rhombohedral Li$_2$MgSi$_2$O$_6$ in R$\bar{3}$, no. 148 by rigid-ion Morse (force field) => volume 9 Å³ per atom
monoclinic As$_3$SbSeTe$_5$ in Cm, no. 8 by DFT-PBEsol => volume 27 Å³ per atom
antiperovskite Sm$_3$InN by PET-OMat-S (machine-learned potential) => volume 24 Å³ per atom [experimental value: volume = 23.64 Å³/atom (diffraction)]
ZrP2S6 in Fdd2 by PET-MAD-S 1.6 (machine-learned potential) => volume 28 Å³ per atom
tetragonal SrMnBi$_2$ in P4/nmm, no. 129 by DFT-PBEsol => volume 28 Å³ per atom [experimental value: SrMnBi2 (I4/mmm): volume = 30.32 Å³/atom (diffraction)]
zinc-blende mercury selenide in F$\bar{4}$3m, no. 216 by r2SCAN+rVV10 => volume 29 Å³ per atom [experimental value: volume = 27.98 Å³/atom (diffraction)]
Zr4AgCu in C2/m, +1.5% biaxial strain in the (010) plane by MACE-MPA-0 (machine-learned potential) => volume 21 Å³ per atom
monoclinic ordered AlP$_{0.8}$As$_{0.2}$ in Cm, no. 8 by DFT-r2SCAN => volume 21 Å³ per atom